First-principles data

ZnV2O4 in I41/amd, +1.2% [110] uniaxial strain
functional: PBE
a-axis lattice constant: 5.934 Å
lattice parameter c: 8.502 Å
mass density: 5.132 g/cm^3
average nearest-neighbour interatomic distance: 1.983 Å
minimum distance from V to its nearest neighbors: 2.013 Å
maximum first-shell V–neighbour separation r_max: 2.043 Å
experiment: unstrained ZnV2O4 (I41/amd): a = 5.953, c = 8.374 Å (1.8 K, neutron powder diffraction); unstrained ZnV2O4 (spinel, Fd-3m): density = 5.17 g/cm³ (X-ray density)

AgBSi in P63/mmc, at 5 GPa
functional: PBEsol
a-axis lattice constant: 3.402 Å
lattice parameter c: 7.895 Å
mass density: 6.162 g/cm^3
average nearest-neighbour interatomic distance: 2.237 Å
minimum distance from Si to its nearest neighbors: 1.964 Å
maximum first-shell Si–neighbour separation r_max: 1.964 Å

W3Mo5N8 in P-3m1, -2% isotropic strain within the (0001) plane
functional: r2SCAN
a-axis lattice constant: 2.793 Å
lattice parameter c: 23.22 Å
mass density: 12.10 g/cm^3
average nearest-neighbour interatomic distance: 2.144 Å
minimum distance from W to its nearest neighbors: 2.114 Å
maximum first-shell W–neighbour separation r_max: 2.205 Å

LiTlSn2As4 in I-4, at 3 GPa
functional: PBE
a-axis lattice constant: 6.027 Å
lattice parameter c: 11.81 Å
mass density: 5.794 g/cm^3
average nearest-neighbour interatomic distance: 2.517 Å
mean Tl-site bond distance (CN = 4): 2.704 Å

HfTi4N5 in R-3m, +0.75% [11-20] uniaxial strain
functional: PBE
a-axis lattice constant: 3.059 Å
lattice parameter c: 37.15 Å
mass density: 7.248 g/cm^3
average nearest-neighbour interatomic distance: 2.146 Å
minimum distance from N to its nearest neighbors: 2.131 Å
maximum first-shell N–neighbour separation r_max: 2.222 Å

Mo2SeTe3 in P3m1, +2% uniaxial strain along [0001]
functional: rVV10
a-axis lattice constant: 3.531 Å
lattice parameter c: 14.22 Å
mass density: 7.066 g/cm^3
average nearest-neighbour interatomic distance: 2.706 Å
minimum distance from Se to its nearest neighbors: 2.602 Å
maximum first-shell Se–neighbour separation r_max: 2.602 Å

fcc Rh, at 10 GPa
functional: r2SCAN
a-axis lattice constant: 3.763 Å
mass density: 12.82 g/cm^3
average nearest-neighbour interatomic distance: 2.661 Å
minimum distance from Rh to its nearest neighbors: 2.661 Å
maximum first-shell Rh–neighbour separation r_max: 2.661 Å
relative volume variation: -3.215 %
experiment: Rh (fcc, Fm-3m) at ambient pressure: a = 3.795 Å, density = 12.5 g/cm³ (298 K)

Fe12Pt3Pd in I4/mmm, +1% [001] uniaxial strain
functional: PBEsol
a-axis lattice constant: 5.157 Å
lattice parameter c: 14.88 Å
mass density: 11.43 g/cm^3
average nearest-neighbour interatomic distance: 2.578 Å
minimum distance from Fe to its nearest neighbors: 2.578 Å
maximum first-shell Fe–neighbour separation r_max: 2.612 Å

AgAl in P-6m2
functional: PBEsol
a-axis lattice constant: 2.937 Å
lattice parameter c: 4.337 Å
mass density: 6.912 g/cm^3
average nearest-neighbour interatomic distance: 2.753 Å

WMo3N4 in P-6m2
functional: PBEsol
a-axis lattice constant: 2.834 Å
lattice parameter c: 11.34 Å
mass density: 11.11 g/cm^3
average nearest-neighbour interatomic distance: 2.141 Å

SrCaTi2O6 in P4/mmm
functional: PBEsol
a-axis lattice constant: 3.868 Å
lattice parameter c: 7.733 Å
mass density: 4.583 g/cm^3
average nearest-neighbour interatomic distance: 2.087 Å

GeO2 in C2/c, +1% isotropic strain within the (001) plane
functional: PBEsol
a-axis lattice constant: 9.275 Å
cell length b: 5.014 Å
lattice parameter c: 9.015 Å
mass density: 3.626 g/cm^3
average nearest-neighbour interatomic distance: 1.738 Å
minimum distance from O to its nearest neighbors: 1.723 Å
experiment: unstrained GeO2 (argutite, P42/mnm): density = 6.28 g/cm³ (from X-ray cell)